SbCl5 [P63/mmc] | MACE-MPA-0+D3(BJ) (machine-learned potential) | cell volume per atom 31 Å³/atom [experiment: volume = 32.43 Å³/atom (diffraction)]
Ga4Al3InAs6Sb2 [Cm] | PET-MAD-S 1.6 (machine-learned potential) | cell volume per atom 25 Å³/atom
Li2LaSi2 [P4/mmm] | r2SCAN | cell volume per atom 21 Å³/atom
Mn2AlB2 MAB phase, (100) plane strained biaxially by -2.4% | PBEsol | cell volume per atom 9 Å³/atom [experiment: unstrained Mn2AlB2 (Cmmm): volume = 9.35 Å³/atom (diffraction)]
Fr2P3 [Fmmm] | PBEsol | cell volume per atom 36 Å³/atom
TaPt2Ni [I-4m2] | r2SCAN | cell volume per atom 15 Å³/atom
TaRuCo2 [P4/mmm], +1.2% axial strain in the [100] direction | PET-OMAD-S (machine-learned potential) | cell volume per atom 13 Å³/atom
Sc2C3N6 [R-3c], at 2.5 GPa | r2SCAN | cell volume per atom 13 Å³/atom
Nb2Cu [P63/mmc] | r2SCAN | cell volume per atom 16 Å³/atom
MnBeSe2 [I-42d] | PBEsol (remark: not the ground state) | cell volume per atom 20 Å³/atom
CsMgBiBr6 [P-31c] | HSE06 | cell volume per atom 41 Å³/atom
Ru2NiSnSi2 [P4/mmm] | r2SCAN | cell volume per atom 13 Å³/atom
Sc2AlNbO7 [C2/m], C2/m chemical order, 100% hetero-pairs | r2SCAN | cell volume per atom 13 Å³/atom
InB3N2As2 [Cm], pressure: 3 GPa | r2SCAN | cell volume per atom 13 Å³/atom
YMn2Al2 [I4/mmm] | MACE-MPA-0 (machine-learned potential) (remark: not the ground state) | cell volume per atom 18 Å³/atom
Pt9AuSn2 [P4/mmm] | HISS | cell volume per atom 16 Å³/atom
MoAs2 [C2/m], (001) plane strained biaxially by +1.2% | PET-OMAD-S (machine-learned potential) | cell volume per atom 17 Å³/atom [experiment: unstrained MoAs2 (C2): volume = 16.77 Å³/atom (diffraction)]
In4SbSe3 [I4/mmm], (001) plane strained biaxially by +0.5% | PET-OMAD-S (machine-learned potential) | cell volume per atom 25 Å³/atom
CuInF4 [P-43m], at 4 GPa | PET-OMat-S (machine-learned potential) | cell volume per atom 16 Å³/atom
SnZnO2 [P21/m], at 10 GPa | LDA | cell volume per atom 13 Å³/atom
MnFe8Pd2Ni [Pmm2], -1.2% axial strain in the [001] direction | MACE-MPA-0 (machine-learned potential) | cell volume per atom 12 Å³/atom
Ce2CoGe [P21/m] | MACE-MPA-0 (machine-learned potential) | cell volume per atom 22 Å³/atom
Pt2AgCu4 [R3m] | EAM (force field) | cell volume per atom 13 Å³/atom
CoGe [F-43m] | r²SCAN+rVV10 | cell volume per atom 18 Å³/atom